DFT results

compound & space group & system & method & remark & result & experiment \\
\hline
NbMnBr6 & P-31m & - & vdW-DF-C09 & - & VRH shear modulus G 12.90 GPa; Young's modulus (Voigt–Reuss–Hill average) 31.70 GPa; stiffness matrix element C11 34.60 GPa; stiffness matrix element C12 9.17 GPa; stiffness matrix element C13 7.14 GPa; stiffness matrix element C33 64.78 GPa & - \\
TiSi & - & slab cut parallel to the (100) plane, ~10 Å thick, outermost Si replaced by Al & DFT (PBE) & - & density of states N(E) averaged over approximately E_F ± 0.2 eV 0.687 states/eV per atom & - \\
CdHf(110) surface & P4/nmm & 8.6 Å thin film & DFT (PBEsol) & - & E_surf 1.6 J/m^2 & - \\
TiB & Pnma & neutral B vacancy, 32-atom cell, B-rich & PET-OMAD-S (machine-learned potential) & - & formation energy 3.2 eV & - \\
CdPbTe2 & R3m & 2D form, 2-layer-thick film & PBE0@PBE & - & computed minimum direct band gap 2.022 eV & - \\
SnGeO4(110) surface & I4_1md & 9.4 Å thin film & DFT (PBE) & - & E_vac − E_CBM 6.5 eV & - \\
InBP2 & R3m & Ge substituting for P (4-fold site), 1 in 14 & DFT (PBE) & - & density of states N(E) averaged over approximately E_F ± 0.4 eV 0.202 states/eV per atom & - \\
AlAg & R-3m & - & DFT (PBEsol) & - & lattice parameter a 2.920 Å; unit cell dimension c 13.18 Å & - \\
WSSe & P-3m1 & 2D form, 2-layer-thick film & HSE06@PBE & - & computed band gap 1.8 eV & WSSe (P3m1): optical gap = 1.9 eV (film, 1 layer, 0 K, photoluminescence) \\
La3YO6 & Pm & - & DFT (PBEsol) & - & VRH shear modulus G 38.15 GPa; Young's modulus (Voigt–Reuss–Hill average) 103.8 GPa; Poisson's ratio (Voigt–Reuss–Hill average) 0.361; longitudinal sound speed in the polycrystalline material 5.181 km s⁻¹; polycrystalline transverse sound velocity 2.418 km s⁻¹; Θ_D (elastic) 326.4 K & - \\
HgZnS2 & P3m1 & neutral Hg-on-Zn antisite (site 2 of 3), 36-atom cell & DFT (PBE) & - & computed gap between the highest occupied and lowest unoccupied levels 0.135 eV & - \\
TiZrO4 & Pmc2_1 & P_O (next to 2 Zr), dopant: P, 12.5% & r2SCAN+rVV10 & doubtful & computed largest eigenvalue gap in the neighborhood of the Fermi level 0.533 eV & undoped TiZrO4 (alloy, Pbcn): band gap = 3.65 eV (diffuse reflectance at room temperature) \\